When the manganese iron bromide MnFeBr$_{6}$ (R3, No. 146) ((0001) plane strained biaxially by +3.6%) is calculated with rev-vdW-DF2, the lattice constant a is 6.607 Å, the lattice constant c is 17.69 Å, the density is 4.396 g/cm³, the mean distance to the nearest neighbour is 2.520 Å, the shortest distance from Br to its first shell of neighbours is 2.512 Å and the longest distance from Br to its first shell of neighbours is 2.581 Å. When the gold aluminum chloride AuAlCl$_{4}$ (C2/m, No. 12) (pressurized to 4 GPa) is calculated with PBE+D3(BJ), the lattice constant a is 10.91 Å, the lattice constant b is 3.360 Å, the lattice constant c is 6.746 Å, the density is 5.088 g/cm³, the mean distance to the nearest neighbour is 2.366 Å and the shortest distance from Al to its first shell of neighbours is 2.268 Å. We ran GGA-PBE on the scandium iron germanide ScFeGe (P$\bar{6}$2m, No. 189) (uniaxial strain ε = +1.6% along [0001]) and found that its lattice constant a is 6.450 Å, its lattice constant c is 4.029 Å, its density is 5.951 g/cm³, its mean distance to the nearest neighbour is 2.590 Å, its shortest distance from Fe to its first shell of neighbours is 2.484 Å and its longest distance from Fe to its first shell of neighbours is 2.570 Å. When unstrained ScFeGe (hexagonal Fe2P-type, P-62m) is measured, a = 6.541, c = 3.89 Å (single crystal, powder X-ray diffraction). We ran GGA-PBEsol on Pt4Pd (C2/m) (+0.5% biaxial strain in the (001) plane) and found that its lattice constant a is 9.217 Å, its lattice constant b is 2.777 Å, its lattice constant c is 6.752 Å, its density is 19.67 g/cm³, its mean distance to the nearest neighbour is 2.745 Å and its shortest distance from Pt to its first shell of neighbours is 2.730 Å. When the thallium indium nitride TlInN$_{2}$ (Cm, No. 8) is calculated with GGA-PBEsol, the lattice constant a is 13.20 Å, the lattice constant b is 3.594 Å, the lattice constant c is 6.229 Å, the density is 8.843 g/cm³, the mean distance to the nearest neighbour is 2.173 Å and the β of the conventional cell is 118.0 °. When the cadmium zinc tin oxide CdZnSn$_{2}$O$_{6}$ (R3, No. 146) ((0001) plane strained biaxially by +0.5%) is calculated with GGA-PBE, the lattice constant a is 5.506 Å, the lattice constant c is 14.64 Å, the density is 6.627 g/cm³, the mean distance to the nearest neighbour is 2.092 Å, the shortest distance from Cd to its first shell of neighbours is 2.237 Å and the longest distance from Cd to its first shell of neighbours is 2.510 Å. When cubic CaTiO3 (Pm-3m) is calculated with GGA-PBE, the lattice constant a is 3.878 Å, the density is 3.871 g/cm³ and the mean distance to the nearest neighbour is 2.100 Å. When it is measured, a = 3.81 Å (E2_1 (perovskite type), listed as cubic, diffraction). When CaTiO3 (perovskite, Pnma) is measured, the density is 4 g/cm³ (approximate). We ran rev-vdW-DF2 on the nickel bromide NiBr$_{2}$ (P$\bar{3}$m1, No. 164) and found that its lattice constant a is 3.650 Å, its lattice constant c is 6.028 Å, its density is 5.217 g/cm³ and its mean distance to the nearest neighbour is 2.533 Å. In the lab, NiBr2 (hexagonal) shows a density of 5.098 g/cm³.